Computed values

CdI2-type CaI2 [P-3m1], sheet, 4 layers by MGGAC => E_vac − E_VBM 7.37 eV
Mg₂ZnN₂ [C2/m] by DFT (LDA) (remark: doubtful) => hole effective mass (harmonic mean over directions) 0.434 m0
barium monoxide [P4₂/mnm] by hybrid DFT (HSE06) => c lattice constant 4.335 angstrom, crystal density 4.701 g/cm^3, average distance from each atom to its closest neighbor 2.560 angstrom, mean Ba–neighbor distance (4 nearest neighbors) 2.566 angstrom [experiment: BaO (rock salt, Fm-3m): density 5.992 g/cm³ (298 K, X-ray density)]
SrPd2Bi [Pmmn] by DFT (r2SCAN) => a-axis length 4.786 angstrom, unit-cell edge length b 7.163 angstrom, c lattice constant 5.734 angstrom, crystal density 8.606 g/cm^3, average distance from each atom to its closest neighbor 2.861 angstrom, mean Bi–neighbor distance (6 nearest neighbors) 2.820 angstrom
IrNi2AgO6 [R3], F substituting for O (4-fold site), 1 in 24 by DFT (PBEsol) (remark: doubtful) => a-axis length 5.082 angstrom, c lattice constant 14.06 angstrom, doped-site bond distance d_avg, averaged over the 4 nearest neighbours 2.192 angstrom, volume change per atom 1.573 %
1T-hafnium disulphide [P3̄m1], Mg_{Hf}, 1 out of 9 by r2SCAN+rVV10 => ΔE_sub 4.17 eV
Ag₃SbSe₃ [R3̄] by DFT (r2SCAN) => calculated maximum gap around the Fermi energy 0.753 eV, calculated electronic gap between occupied and empty levels 0.753 eV
Mo3Ge2Si4 [I4/mmm], (001) surface, 11.9 Å film by DFT (PBEsol) => WF 4.54 eV
La₂NiPtO₆ [C2/m], Bi_{Ni}, 1 out of 4 by SOGGA (remark: not the ground state) => total spin moment ms of the cell 5 μB, largest on-site spin moment 1.374 μB
(010) Fe₃Si₄ surface [C2/m], d_slab = 9.0 Å by DFT (PBEsol) (remark: doubtful: the cells may be in different spin or electronic states, so their differences needn't come from the stated change) => total magnetic moment per atom 0.25 μB per atom
LaCoN3 [P-1], (100) surface, 8.1 Å film by BLYP => conduction band minimum below the vacuum level 1.96 eV
(112̄0) BaHfAs₂ surface [R3̄m], d_slab = 8.0 Å by hybrid DFT (HSE06) => E_vac − E_VBM 3.64 eV
EuBrI [Pnma], S_{Br}, 1 out of 8 by hybrid DFT (HSE06) => calculated maximum gap around the Fermi energy 2.650 eV, calculated electronic gap between occupied and empty levels 0.218 eV, total spin moment ms of the cell 55 μB, largest on-site spin moment 6.954 μB
In2CoNiSb2, (11-20) film, about 9 Å thick ({110} on the underlying cubic axes), with Cu for the outermost Co by WC => WF 4.27 eV
Cs₃CdH₅ [I4/mcm], neutral V_{H} (6-fold site), supercell size: 36 atoms by hybrid DFT (HSE06) => calculated maximum gap around the Fermi energy 2.594 eV, calculated electronic gap between occupied and empty levels 0.832 eV, total spin moment ms of the cell 1 μB, largest on-site spin moment 0.024 μB
BaLa₂RuO₆ [R3̄], neutral Ba_{La}, supercell size: 40 atoms by HISS (remark: doubtful) => calculated maximum gap around the Fermi energy 2.299 eV
TaMnGa₂ [P4/mmm], neutral Heᵢ, supercell size: 32 atoms by DFT (PBEsol) (remark: doubtful) => total spin moment ms of the cell 20.77 μB
(101̄1) hexagonal lanthanum(III) oxide surface [P3̄m1], d_slab = 8.9 Å by rSCAN => conduction band minimum below the vacuum level 0.81 eV [experiment: La2O3 (P-3m1): electron affinity 1.9 eV]
(001) Ta₂WC₃ surface [I4/mmm], d_slab = 13.2 Å by hybrid DFT (HSE06) (remark: doubtful: it includes the strain energy of another functional's geometry) => surface energy σ 1.38 J m⁻²
Ge₂STe [P2₁/m] by SevenNet-l3i5 (machine-learned potential) => E_f -0.14 eV per atom
Mn₃ZnC₂ [P6₃/mmc] by PBEsol+DMFT => long-time d-shell moment in the paramagnet (maximum over sites) 1.485 μB, maximum equal-time d-shell moment 2.328 μB
M-yttrium tantalate, Rh_{Y}, 1 out of 4 by hybrid DFT (HSE06) => calculated maximum gap around the Fermi energy 3.363 eV, calculated electronic gap between occupied and empty levels 3.363 eV [experiment: undoped YTaO4 (C2/c): band gap 5.0 eV (transmittance)]
La₂TaNbO₈ [C2] by RS-DDH => calculated band-gap energy 5.85 eV
CuMnGaS₃ [P1], neutral Cu_{Ga}, 36-atom cell, chemical potentials of the pure elements by SOGGA (remark: doubtful: it includes the strain energy of another functional's geometry) => formation enthalpy 1.34 eV